Computed values

Within MACE-MPA-0 (machine-learned potential), CdPb₂Se₂Te [P3m1] (remark: without LO-TO splitting) is found to have an ω_max(Γ) of 150 cm-1.
Within EAM (force field), FePdPt2 [P4/mmm] (+1.5% uniaxial strain along [110]) is found to have an atomic volume of 13.9 Å³ per atom.
Within rev-vdW-DF2, AsP5 [Cm] (remark: doubtful: the gap is so narrow that the bands may be inverted) is found to have a hole eff. mass (directional harmonic avg.) of 0.423 m_e.
ZnPt₂Ir [P4/mmm] was studied in DFT-PBEsol, where its frequency of the lowest Γ-point optical mode (negative values denote imaginary frequencies) equals 104.6 cm-1, its e-ph resistivity at room temperature (I ∥ ab) equals 13.05 uOhm cm, its c-axis electron-phonon resistivity at room temperature equals 13.00 uOhm cm, its λ equals 0.435 and its mean free path of electrons at room temperature equals 6.408 nm.
SrCs₂F₄ [I4/mmm] (-0.5% (001) biaxial strain) was studied in BLYP, where its atomic volume equals 25.7 Å³ per atom.
Within r2SCAN+D3(BJ)+SOC, ordered In₀.₅Al₀.₅P₀.₂₅As₀.₇₅ [Cm] is found to have a ΔH_f of -0.49 eV atom⁻¹.
ordered BaSr₀.₅Ca₃.₅Zn [I4mm] (same cell size and shape as Ba₂SrCa₇Mg₂) was studied in DFT-PBEsol, where its calculated energy gap equals 0.00 eV.
Within DFT-r2SCAN, AlCoMnTa [F4̄3m] is found to have a ΔH_f of -0.33 eV atom⁻¹.
Cu₈Ru [I4/mmm] was studied in r2SCAN+rVV10, where its mean density of states in a window of roughly ±0.2 eV centred on E_F equals 0.636 states/eV per atom.
Within LDA (VWN), Al2HfN2 [C2/m] is found to have a mean density of states in a window of roughly ±0.4 eV centred on E_F of 0.286 states/eV per atom.
Within DFT-PBEsol, ordered Mg₀.₈Zn₀.₂O [R3m] is found to have a hole eff. mass (directional harmonic avg.) of 1.016 m_e.
FeMnNb [Imma] was studied in DFT-PBEsol (remark: without LO-TO splitting), where its ω_max(Γ) equals 305 cm-1.
Within DFT-r2SCAN, Al₅Nb₃As [C2] is found to have a frequency of the lowest Γ-point optical mode (negative values denote imaginary frequencies) of 89.89 cm-1.
Within PET-OMAD-S (machine-learned potential), ordered In₁.₂₅Ga₀.₂₅Al₀.₅O₃ [P1] (+2% (100) biaxial strain) is found to have an atomic volume of 11.7 Å³ per atom.
SnPbK₂As₂ [P3m1] was studied in PET-OMat-S (machine-learned potential) (remark: without LO-TO splitting), where its ω_max(Γ) equals 197 cm-1.
In experiments on unstrained NbCrN (P4/nmm), the volume is 11.36 Å³/atom (diffraction). NbCrN [P4/nmm] (+2% uniaxial strain along [001]) was studied in HISS, where its atomic volume equals 10.9 Å³ per atom.
Within PET-OMat-S (machine-learned potential), GaNi₂Pd [P4/mmm] is found to have an atomic volume of 12.7 Å³ per atom.
As measured, Al2TiO5 (Cmcm) has a refractive index of 2.025 (at 589 nm, least principal value). Within r2SCAN+D3(BJ)-ATM, beta-aluminum titanate is found to have a direction-averaged optical dielectric constant of 3.851 and a mean long-wavelength refractive index of 1.962.
Ru₃Pt [Pm3̄m] was studied in rSCAN, where its mean density of states in a window of roughly ±0.2 eV centred on E_F equals 0.987 states/eV per atom and its average v_F equals 6.241 10⁵ m/s.
scheelite scandium vanadate (+2% (110) biaxial strain) was studied in DFT-PBEsol, where its frequency of the lowest Γ-point optical mode (negative values denote imaginary frequencies) equals 160.3 cm-1, its direction-averaged optical dielectric constant equals 6.130 and its mean long-wavelength refractive index equals 2.476.
Within DFT-HSE06, Nb₂SrPb₃O₉ [P3̄m1] (remark: without LO-TO splitting) is found to have an ω_max(Γ) of 879 cm-1.
Within vdW-DF-C09, Al₂ZnPtLa [I4mm] is found to have an atomic volume of 19.5 Å³ per atom.
cubic Laves phase CuBe₂ was studied in N12, where its atomic volume equals 8.9 Å³ per atom.
SeAs₂O₆F₂ [P3̄] was studied in DFT (LDA) (remark: doubtful: it includes the strain energy of another functional's geometry), where its ΔH_f equals -1.29 eV atom⁻¹.